Calculated properties

diamond cubic Si / MS2 / volume: 20.1 Å³/atom; vs experimental value: volume 20.02 Å³/atom (298 K, diffraction)
BaPbZrHfO$_6$ in P4mm, at 5 GPa / r2SCAN+rVV10 / theoretical smallest direct gap: 4.126 eV
TaTiN$_2$ in P$\bar{6}$, +1.5% biaxial strain in the (0001) plane / PBE / density of states within about 0.4 eV of the Fermi level: 0.374 states/eV per atom
Ca$_2$OF$_2$ in Cmmm / PBE+D3 / volume: 14.8 Å³/atom
Cu$_2$Mn$_2$AsSb in P4mm / MACE-MPA-0 (machine-learned potential) (remark: not the ground state) / energy of formation: 0.04 eV/atom
CoNi$_3$Si$_8$ in Cmmm, +3% uniaxial strain along [010] / PBE / density of states within about 0.4 eV of the Fermi level: 0.207 states/eV per atom
tetragonal perovskite BaTiO$_3$ / PBEsol / energy of formation: -3.22 eV/atom; vs experimental value: formation enthalpy -3.402 eV/atom (tetragonal)
TaTi$_5$C$_4$Si$_2$ in P$\bar{3}$m1 / LDA / density of states within about 0.4 eV of the Fermi level: 0.306 states/eV per atom
K2ClBr in P4/mmm, on the lattice of Tl2ClBr / HSE06@PBE / theoretical band gap: 5.05 eV
Ta$_2$Nb$_2$VMoN$_6$ in P$\bar{6}$, +2% uniaxial strain along [0001] / PET-OMAD-S (machine-learned potential) / volume: 10.9 Å³/atom
TaWN$_2$ in P3m1, +2% uniaxial strain along [0001] / WC / density of states within about 0.2 eV of the Fermi level: 0.806 states/eV per atom / mean Fermi velocity: 2.538 10⁵ m/s
Zr$_3$Co$_3$GeSi$_2$ in P$\bar{6}$2m / WC (remark: doubtful: it includes the strain energy of another functional's geometry) / energy of formation: -0.78 eV/atom